Computed values

When manganese disulfide (MnS2) in P6_3mc (-1.2% (0001) biaxial strain) is calculated with PBEsol+DMFT, the largest lasting magnetic moment of any d shell in the paramagnetic regime is 2.766 μ_B and the largest instantaneous d-shell magnetic moment is 3.069 μ_B.
When aluminum monoselenide (AlSe) in P6_3mc is calculated with r2SCAN+D3(BJ), the V/N is 24.9 Å³ per atom.
When CaB6 in Pm-3m is calculated with PET-OMat-S (machine-learned potential), the formation enthalpy is -0.40 eV/atom. Experiment gives CaB6 (Pm-3m) a formation enthalpy of -28.6 kcal/mol (298 K).
When Sn4AsP3 in Pm-3m is calculated with DFT-PBEsol, the Voigt-Reuss-Hill Poisson ratio ν_VRH is 0.285, the longitudinal wave velocity of the polycrystalline aggregate is 4.693 km s⁻¹, the polycrystalline transverse sound velocity is 2.573 km s⁻¹ and the Debye temperature ΘD from the average sound velocity is 306.9 K.
We ran RS-DDH on orthorhombic silicon disulfide ((010) in-plane biaxial strain of -4.5%, no out-of-plane cell relaxation) (remark: doubtful: the result may owe much to the strain of another method's geometry) and found that its optical transition energy (median) is 9.438 eV.
When Sn2NiAuCu in P3m1 is calculated with LAK (remark: doubtful: it includes the strain energy of another functional's geometry), the formation enthalpy is 0.08 eV/atom.
We ran rev-vdW-DF2 on SeBr3 in Cm (same cell size and shape as TeBr3) and found that its calculated bandgap energy is 1.16 eV.
When C2N2Se in Pbca is calculated with rVV10, the V/N is 18.2 Å³ per atom. As measured, it has a volume of 18.94 Å³/atom (200 K, diffraction).
When Co6BSnPb in F-43m is calculated with DFT-PBEsol, the magnetic moment per atom is 0.29 μ_B/atom.
When VKSe2O8 in C2/m is calculated with rMGGAC, the highest spin magnetic moment among all atomic sites is 1.852 μ_B.
We ran DFT-PBEsol on Mo4ZrHfO16 in C2 and found that its effective mass of electrons is 1.61 mₑ.
We ran r2SCAN+rVV10 on C24H12 in P21/c (at 6 GPa) (remark: doubtful: the cell isn't fully relaxed) and found that its V/N is 7.6 Å³ per atom. As measured, C24H12 (P21/c) at ambient pressure has a volume of 9.85 Å³/atom (diffraction).